At the r2SCAN+rVV10 level, CuSi2P3 in Cc, No. 9 shows a G of 66 GPa and an E of 165 GPa. According to r2SCAN+rVV10, NaSb(PO4)2 in C2/m, No. 12 has a mean atomic volume of 12.3 Å³ per atom. At the r²SCAN level, CrZr15O32 in P1, No. 1 shows a G of 111 GPa and an E of 286 GPa. At the r2SCAN+rVV10 level, HoMnO4 in I41/amd, No. 141 shows a CBM effective mass of 3.48 mₑ. According to r²SCAN, Nb4WSi3 in I4/mcm, No. 140 has a mean atomic volume of 15.6 Å³ per atom. According to the study of adsorption in HSE06+D4 (starting from r2SCAN+rVV10's structures), the (0001) surface of Mg2BiN in R-3m has a HSE06+D4 adsorption energy of hydrogen of -0.44 eV. According to r²SCAN, the (110) surface of Mn3Fe in Pmmm has a r²SCAN adsorption energy of H of -0.903 eV, an E_ads of CO (r2SCAN) of -1.59 eV and a r²SCAN adsorption energy difference ΔE_H − ΔE_CO of 0.69 eV. At the r2SCAN (on a learned potential's structures, which DFT didn't relax again where its forces were small, with any size correction from that potential's own relaxations) level, Ba3Hf2O7 in I4/mmm, No. 139 shows a hydrogen interstitial migration energy along the most favorable pathway of 0.582 eV. At the r²SCAN level, a (10-1)-oriented Ba16Cu31InO32 surface in C2/m, No. 12 shows a γ_surf of 0.62 J/m². According to r2SCAN+rVV10, a (101)-oriented Zn2SiSe4 surface in I-42m, No. 121 has a γ_surf of 0.44 J/m². According to LDA, ZrTaN2 in P4/mmm, No. 123 has a formation energy of -1.69 eV per atom. According to r²SCAN, orthorhombic cupric sulfide has a mean atomic volume of 16.7 Å³ per atom. Experimentally, CuS (Cmcm) has a volume of 16.71 Å³/atom (8 K, diffraction). According to r²SCAN, h-ZrRuAs has a mean atomic volume of 16.4 Å³ per atom. According to DD-RSH-CAM with spin-orbit coupling, wolframite-type ScNbO4 in P2/c has a calculated energy by which the lowest direct gap exceeds the band gap with the DD-RSH-CAM functional of 0.03 eV. According to r2SCAN+rVV10, a (100)-oriented BiSb3Te3S3 surface in Cm, No. 8 has a γ_surf of 0.14 J/m². At the HSE06 level, Ba2OI2 in Ibam, No. 72 shows a calculated smallest direct gap of 4.44 eV, a calculated E_g (with SOC) of 3.94 eV, a crystallographic density D_x of 4.93 g/cm3 and an energy above the lowest-energy combination of other phases of -37 meV atom⁻¹.